DFT results

crystal & symmetry & system & measured & functional & remark & result \\
\hline
Sc5PtAu4 & P4/mmm & (101) surface, 6.6 Å film & - & r²SCAN & - & work function Φ 3.44 eV \\
GdOCl & P4/nmm & - & a = 3.937, c = 6.649 Å (powder X-ray diffraction) & PBEsol & - & cell parameter a 3.900 Å; unit cell dimension c 6.649 Å; crystal density 6.855 g/cm3; ⟨d$_{NN}$⟩ 2.518 Å; minimum atomic pair distance r$_{min}$ 2.262 Å \\
Y$_{2}$AuZn$_{7}$ & C222 & Al-for-Zn substitution (site 2 of 5), 1 out of 21 & - & r²SCAN+rVV10 & - & near-Fermi-level density of states (DOS, window half-width ≈ 0.4 eV) 0.475 states/eV per atom \\
Co5Al6 & C2/m & Sn substituting for Al (12-fold site), 1 in 18 & - & HSE06 & - & near-Fermi-level density of states (DOS, window half-width ≈ 0.4 eV) 0.256 states/eV per atom \\
BaLaCuS$_{2}$Se & Cmcm & neutral vacancy on the Ba sublattice, calculated in a cell of 36 atoms & - & PBEsol & doubtful & net spin magnetic moment per cell 0.199 Bohr magnetons; max. atomic spin moment m$_{s}$ 0.027 Bohr magnetons \\
VF$_{3}$ & Pnma & - & VF3 (R-3c): formation enthalpy = -1263 kJ/mol (quoted experimental enthalpy) & r²SCAN+rVV10 & - & formation energy -3.30 eV per atom \\
Zr8Ga4BC3 & R-3m & - & - & PBEsol & - & B$_{0}$ 126 GPa \\
Sn$_{2}$ZnO$_{3}$ & Pmmn & sheet, 1 ML & - & HISS & - & calculated band gap E$_{g}$ 3.87 eV \\